- calcium tin cadmium oxide CaSn₂CdO₄ (#6): GGA-PBE calculated Eg (direct) 1.432 eV
- InAlN2 (I-42d), +3.6% biaxial strain in the (001) plane, other dimensions held: PBEsol+D3(BJ) calculated Eg (direct) 1.043 eV [experimental value: Al0.5In0.5N (alloy, wurtzite, P63mc): optical gap = 2.56 eV (film, sputtered on sapphire, degenerate n-type 10^20-10^21 cm-3, Burstein-Moss shifted)]
- HfSiC₂ (#156), under biaxial strain of -1.5% in the (11-20) plane, other dimensions fixed: HSE06 hybrid DFT calculated Eg (direct) 1.615 eV
- cubic AlSb: WC calculated Eg (direct) 1.458 eV [experimental value: smallest direct gap = 2.22 eV (zincblende, 298 K, electroreflectance)]
- lanthanum scandium oxide LaScO₃ (#156): HSEsol calculated Eg (direct) 4.154 eV [experimental value: LaScO3 (Pnma): band gap = 6.0 eV (onset of optical conductivity)]
- titanium chloride TiCl₄ (#13), with the lattice vectors of HfCl₄: GGA-PBE calculated Eg (direct) 2.449 eV
- TiSiN₂O (#9), at 4 gigapascals: PBE0 calculated Eg (direct) 4.771 eV
- zinc-blende AlP (F-43m), -1.5% uniaxial strain along [001]: HSE06@PBE calculated Eg (direct) 4.133 eV [experimental value: unstrained AlP (cubic, F-43m): smallest direct gap = 3.6 eV (4.2 K, at Γ point)]